Simulation summary

Cu2ZnSnS4 (space group I-42m), +0.8% uniaxial strain along [001] / r2SCAN / V/N: 19.8 Å³ per atom [observed: unstrained Cu2ZnSnS4 (I-4): volume 20.02 Å³/atom (293 K, diffraction)]
TaWCN (space group P3m1) / PBE / V/N: 13.0 Å³ per atom
hexagonal WN (space group P6₃/mmc) / PET-OMat-S (machine-learned potential) / V/N: 10.3 Å³ per atom [observed: WN (P-6m2): volume 10.23 Å³/atom (diffraction)]
hcp Pd (space group P6₃/mmc), relaxed from hcp / PBEsol / V/N: 14.7 Å³ per atom [observed: Pd (Fm-3m): volume 14.75 Å³/atom (diffraction)]
trigonal Ru₆Ir (space group P-3m1), (10-10)-plane biaxial strain: -0.8% / r2SCAN / V/N: 13.5 Å³ per atom
monoclinic Zr₂Nb₃C₂N₃ (space group Cm), +1.5% [100] uniaxial strain / PET-OMAD-S (machine-learned potential) / V/N: 11.4 Å³ per atom
Sn3SiGe4 (space group R3) / r2SCAN / V/N: 24.6 Å³ per atom
cubic RbGeBr₃ / PBEsol / V/N: 32.3 Å³ per atom [observed: RbGeBr3 (Pna21): volume 34.80 Å³/atom (diffraction)]